Calculated properties

formula & symmetry & case & method & remark & result & experiment \\
\hline
Al2AsGaP2 & Imm2 & - & WC & - & calculated smallest direct gap 1.564 eV & - \\
H5ScSn & Immm & - & PET-MAD-S 1.6 (machine-learned potential) & without LO-TO splitting & highest zone-center phonon frequency 1811 cm⁻¹ & - \\
Au5Cr & C2/m & -1% uniaxial strain along [001] & PET-OMat-S (machine-learned potential) & - & volume 17.3 Å³ per atom & - \\
Mn4Ti5W & P4/mmm & at 12 GPa & r2SCAN & - & lattice constant a 2.921 Å; lattice constant c 15.06 Å; density 8.304 g/cm³; mean distance to the nearest neighbour 2.522 Å; shortest distance from Ti to its first shell of neighbours 2.474 Å; longest distance from Ti to its first shell of neighbours 2.921 Å & - \\
SSb & P-3m1 & - & r2SCAN+D3(BJ) & - & volume 25.5 Å³ per atom & - \\
C10H14MgN4O8 & P-1 & at 3 GPa & HSE06+D3 & - & volume 8.2 Å³ per atom & C10H14MgN4O8 (P-1) at ambient pressure: volume 9.69 Å³/atom (293 K, diffraction) \\
Si4Sn & I-4m2 & - & r2SCAN & - & volume 22.7 Å³ per atom & - \\
Ba5N6Y & C2/m & - & PBEsol & - & density of states within about 0.4 eV of the Fermi level 1.169 states/eV per atom & - \\